First-principles data

Calculations on GaCuPd₄P [P4/mmm, #123] with HSE06 yield a lowest optical phonon frequency at Γ (imaginary shown as negative) of 79.89 1/cm. Calculations on InGaTeS5 [P1] with r2SCAN yield a lowest optical phonon frequency at Γ (imaginary shown as negative) of 50.13 1/cm. With HSE06, we obtain for PtRhTi [Imm2, #44] a density of states within about 0.2 eV of the Fermi energy of 0.587 states/eV per atom and a mean magnitude of the group velocity on the Fermi surface of 4.325 10⁵ m/s. Calculations on ordered CsK₁.₅Na₀.₅H₂Cl [C2, #5] with r2SCAN+D4 yield a ΔE_f of -0.91 eV per atom. Calculations on Li₂O [P4₂/mnm, #136] (-1.5% uniaxial strain along [100]) with r2SCAN yield a V/N of 9.3 A^3/atom. When unstrained Li2O (Fm-3m) is measured, the volume is 8.22 Å³/atom (diffraction). Calculations on Fe₂Pb₂OS₂F₂ [I4/mmm, #139] (at 2 GPa) with r2SCAN+rVV10 (remark: doubtful: the run may have ended in a false, metastable or unconverged electronic or spin state) yield a density of states within about 0.2 eV of the Fermi energy of 0.227 states/eV per atom and a spin polarization around the Fermi energy of -99.68 %. Calculations on GaBaAs [P3m1, #156] with LDA yield a G_Hill of 24.85 GPa, a Young's modulus (Voigt–Reuss–Hill average) of 63.41 GPa, an elastic stiffness constant C11 of 81.93 GPa, an elastic stiffness constant C12 of 26.43 GPa, an elastic stiffness constant C13 of 37.19 GPa and an elastic stiffness constant C33 of 60.67 GPa. Calculations on InCuPdTi [F4̄3m, #216] with PBEsol yield a lowest optical phonon frequency at Γ (imaginary shown as negative) of 115.4 1/cm. With PBEsol, we obtain for GaAl3Sb3As [Pmm2] a hole conductivity effective mass (directional harmonic mean) of 0.137 m₀, a G_Hill of 31.37 GPa, a Young's modulus (Voigt–Reuss–Hill average) of 79.42 GPa, a highest phonon frequency at q = 0 for the cell used in the calculation of 341.4 1/cm, an excess enthalpy over a mechanical mixture of Pmm2 GaAl₃As₄ and Pmm2 GaAl₃Sb₄ of 25.64 meV/atom and a Poisson's ratio (Voigt–Reuss–Hill average) of 0.266. Calculations on GaCdNaTe₃ [Cm, #8] with MACE-MPA-0 (machine-learned potential) yield a ΔE_f of -0.55 eV per atom. With PBEsol+SOC, we obtain for IrGdSi₃ [I4mm, #107] a total magnetic moment per atom of 1.36 μ_B/atom. With SevenNet-0 (machine-learned potential), we obtain for KSe8 [I-4m2] a V/N of 36.2 A^3/atom. Calculations on BiSbO₄ [Cm, #8] with PBEsol yield an effective mass of electrons of 1.03 m₀. Calculations on NaSbTe2 [R3m] with PET-MAD-S 1.6 (machine-learned potential) yield a ΔE_f of -0.53 eV per atom. Calculations on Ga₆AgBa [P4/mmm, #123] with HSE06 yield a computed band gap of 0.00 eV. With r2SCAN+rVV10, we obtain for GaGe₂SbSe₅ [P3m1, #156] (on the lattice of ScGe2SbSe5) (remark: without LO-TO splitting) a maximum zone-center phonon frequency (no LO-TO splitting) of 244 1/cm.